Computed values

1. Si: silicon with 1 N and 2 Si added, structure 4fe6fe: PBEsol E − E_initial 0.98 eV
2. KBrCl2 (space group Pnma): DD-r2SCANH with spin-orbit coupling energy by which the lowest direct gap exceeds the band gap with the DD-r2SCANH functional 0.01 eV
3. La2MgIr (space group Fm-3m), (311) surface: GGA-PBE surface energy γ 0.36 J/m2
4. Th2SnSi3 (space group Imm2): r2SCAN+rVV10 formation enthalpy -0.52 eV atom⁻¹
5. Ni2Si (space group Pnma), (013) surface, no spin: r²SCAN surface energy γ 1.92 J/m2
6. Ti-Nb-Cu-Zn compound Ti2Nb2CuZn (space group Pmma): r²SCAN formation enthalpy -0.09 eV atom⁻¹
7. barium tantalum selenide BaTaSe3 (space group P63/mmc): GGA-PBE volume 26.8 A^3/atom
8. cesium magnesium bromide CsMgBr3 (space group P63/mmc): HSE calculated lowest direct bandgap 5.46 eV
9. Co-Al compound Co2Al5 (space group P63/mmc): r²SCAN volume 13.5 A^3/atom [experimental value: volume 13.67 Å³/atom (diffraction)]
10. cesium strontium hydride Cs3SrH5 (space group P4/mmm): r²SCAN ρ_calc 3.23 g cm⁻³, formation energy with respect to competing phases 15 meV/atom, atomisation energy per atom 2.10 eV atom⁻¹
11. ZrO2: monoclinic ZrO2 with 1 C and 2 Si added, and 2 Zr removed, structure 9ebf9d: PBEsol E − E_initial -0.37 eV
12. LaLuCu4 (space group P6/mmm), interstitial H: r²SCAN binding energy of a single interstitial H atom 0.44 eV, ΔV_rel(H_i) 3.0 Å3, net cell magnetic moment change ΔM for one added H atom 0.00 μB
13. lithium erbium oxide LiErO2 (space group I41/amd): HSE (remark: 4f levels left out) calculated lowest direct bandgap 6.04 eV
14. sodium gallium hydride NaGaH2 (space group P3121): r²SCAN volume 14.0 A^3/atom
15. LuOF (space group P4/nmm): r2SCAN+D4 formation enthalpy -4.16 eV atom⁻¹
16. potassium barium oxide K2BaO2 (space group R-3m): r2SCAN+rVV10 formation enthalpy -1.79 eV atom⁻¹